## trigonal TaVSSe3 in P3m1, with the lattice vectors of TaSnSSe3
BEEF-vdW results
net spin moment: 0.19 μ_B/atom

## tetragonal Pd9NiAg2 in P4/mmm, -2% (001) biaxial strain
TM results
remark: doubtful: the k-mesh, or the interpolation on it, may be too coarse
net spin moment: 0.14 μ_B/atom

## monoclinic C6H14Cl4CoN2 in P21/c
r2SCAN+D3(BJ) results
net spin moment: 0.11 μ_B/atom

## monoclinic NaMnO2 (sodium manganese(III) oxide) in P2/c, -0.75% strain applied along the [001] axis
r²SCAN results
net spin moment: 0.00 μ_B/atom

## monoclinic Sr3CuRuO6 in C2/c
SOGGA results
net spin moment: 0.17 μ_B/atom

## orthorhombic Mn5V3 in Cmmm
r²SCAN results
remark: doubtful
net spin moment: 1.00 μ_B/atom

## cubic MnRhCoGe in F-43m, -1% strain applied along the [111] axis
AM05 results
net spin moment: 1.25 μ_B/atom
experiment: MnRhCoGe (LiMgPdSn-type (Y-type) cubic Heusler, F-43m): saturation moment per atom = 1.225 μB (5 K, vibrating sample magnetometry up to 50 kOe)

## hexagonal Y3FeAl5 in P-62m
PBEsol+SOC results
remark: not the ground state
net spin moment: 0.14 μ_B/atom

## tetragonal Co2Pt3Ni2 in I4mm
PBEsol results
net spin moment: 0.84 μ_B/atom

## cubic MnHfF6 in Fm-3m, noncollinear tetrahedral spin configuration
PBEsol results
net spin moment: 0.00 μ_B/atom

## Fe2Mn3Pt2Ni in Pmm2, +3% biaxial strain in the (001) plane
SCAN+rVV10 results
net spin moment: 1.98 μ_B/atom

## elpasolite Cs2NaSmCl6, pressure: 6 GPa
PBEsol+SOC results
net spin moment: 0.50 μ_B/atom

## tetragonal PtFe6Ni7 in P4/mmm
PBEsol results
net spin moment: 1.43 μ_B/atom

## tetragonal Sr2CuFeO3S in P4/nmm
r²SCAN results
net spin moment: 0.59 μ_B/atom

## rhombohedral W3VCrN5 in R3m, pressure: 1.5 GPa
HSE06 results
remark: not the ground state
net spin moment: 0.49 μ_B/atom

## hexagonal Ti3Co13 in P-6m2, pressure: 8 GPa
PBEsol results
net spin moment: 0.85 μ_B/atom

## cubic Be5Fe in F-43m, ferromagnetic order
mTASK results
net spin moment: 0.36 μ_B/atom

## orthorhombic Ta2TiVO8 in Cmmm
r2SCAN-L results
net spin moment: 0.25 μ_B/atom

## monoclinic HfCrNb2C4 in C2/m, AFM, alternating (010) planes
PBEsol results
net spin moment: 0.00 μ_B/atom

## orthorhombic Co3Ga2Ge in Cmmm, AFM, alternating (001) planes
PBEsol results
net spin moment: 0.00 μ_B/atom

## IrIn2BiO8 in Cmmm, +0.8% biaxial strain in the (001) plane
HSE06 results
net spin moment: 0.17 μ_B/atom

## monoclinic Hf2MnS4 in C2/m
HSE06 results
net spin moment: 0.60 μ_B/atom

## rhombohedral FeCo4Ga3 in R-3m, -3% (0001) biaxial strain
r²SCAN results
net spin moment: 0.74 μ_B/atom

## orthorhombic Co2Pd2Cu3 in Imm2, -1% strain applied along the [100] axis
HSE06 results
net spin moment: 0.72 μ_B/atom